alpha-SnSe [Pnma] was studied in GLLB-SC, where its theoretical band gap E_g equals 1.13 eV. As measured, it has a band gap of 0.9 eV (orthorhombic). Within HSE06, α-NaS [P-62m] is found to have a theoretical band gap E_g of 1.99 eV. Within r2SCAN0, AlLuO₆ScY [R3, rhombohedral] (on the lattice of LuInScAlO6) is found to have a theoretical band gap E_g of 7.45 eV. Within PBE0@PBE, AlBNP [P-6m2, hexagonal] is found to have a theoretical band gap E_g of 0.98 eV. MoSeTe [P-6m2, hexagonal] (-1.5% biaxial strain in the (0001) plane) was studied in rVV10, where its theoretical band gap E_g equals 0.55 eV. Within HSE06, fluorite F₂Mg [Fm-3m, cubic] is found to have a theoretical band gap E_g of 8.40 eV. As measured, F2Mg (P42/mnm) has a band gap of 12.4 eV (reflectance). Within HSE06@PBE, rhombohedral GaLaO₃ [R-3c, rhombohedral] is found to have a theoretical band gap E_g of 5.70 eV. Experimentally, GaLaO3 (Pnma) has a band gap of 4.4 eV. Within HSE06@PBE, La₅O₉Y [R3, rhombohedral] is found to have a theoretical band gap E_g of 5.69 eV. Ga2AlBP4 [P3m1] was studied in HSE06@PBE, where its theoretical band gap E_g equals 1.47 eV. Within r2SCAN, AgBi [P4/mmm, tetragonal] is found to have a theoretical band gap E_g of 0.00 eV. As measured, AgBi (phase not stated) has a band gap of 0 eV (a metal, no gap). Within PBE+D2, geikielite (MgO₃Ti) [R-3, rhombohedral] is found to have a theoretical band gap E_g of 3.65 eV. As measured, it has a band gap of 3.7 eV (298 K). N₃TiZr₂ [P2/m, monoclinic] was studied in PBE, where its theoretical band gap E_g equals 0.00 eV.